Simulation summary

Crystal; Space group; Case; Theory; Remark; Result; observed
rock-salt AgCl; Fm-3m; (111) plane strained biaxially by +1.6%; GFN1-xTB (tight binding); -; "energy relative to the unstrained cell 0.535 meV/atom; mean in-plane stress, positive in tension 0.255 GPa"; -
thortveitite-type In2Ge2O7; C2/m; +3.6% shear strain between [100] and [010]; DFT (PBEsol); -; "mean distance to the nearest neighbour 1.820 Å; shortest distance from O to its first shell of neighbours 1.733 Å; longest distance from O to its first shell of neighbours 1.768 Å"; -
Si2As2O; Cmc21; -; SevenNet-l3i5 (machine-learned potential); -; formation energy -0.64 eV/atom; -
CaCdZn10; P6/mmm; +2.4% uniaxial strain along [11-20]; r2SCAN meta-GGA; -; "density of states within about 0.4 eV of the Fermi level 0.312 states/eV per atom; uniaxial stress, positive in tension 0.130 GPa"; -
B5P2As2Sb; I-4m2; -; PET-OMAD-S+D3(BJ) (machine-learned potential); without LO-TO splitting; highest zone-center phonon 759 cm-1; -
BiSbSe3; -; free-standing 2D crystal; HSE06 hybrid DFT; -; electron affinity 4.92 eV; -
La2Cu2Mg; P4/mbm; -; MACE-MPA-0 (machine-learned potential); -; volume 24.6 Å³/atom; volume 24.86 Å³/atom (diffraction)
Cu3In3Sn2; P4mm; -; r2SCAN meta-GGA; -; "lattice constant a 3.167 Å; lattice constant c 15.93 Å; density 8.030 g/cm³; mean distance to the nearest neighbour 2.868 Å"; -
Ti2MoCo; P2/m; -; DFT (PBE); -; volume 14.5 Å³/atom; -
alpha-cristobalite SiO2; P41212; -; r2SCAN meta-GGA; -; formation energy -3.05 eV/atom; formation enthalpy -909.5 kJ/mol (α-cristobalite, 298 K)
Ca2LaRuO6; R-3; -; SevenNet-l3i5 (machine-learned potential); -; bulk modulus 117 GPa; -
BaAu4Bi2; R-3m; (0001) plane strained biaxially by +2%; DFT (PBE); -; "lattice constant a 5.029 Å; lattice constant c 27.43 Å; density 11.14 g/cm³; mean distance to the nearest neighbour 3.004 Å; shortest distance from Bi to its first shell of neighbours 2.881 Å; longest distance from Bi to its first shell of neighbours 3.022 Å"; -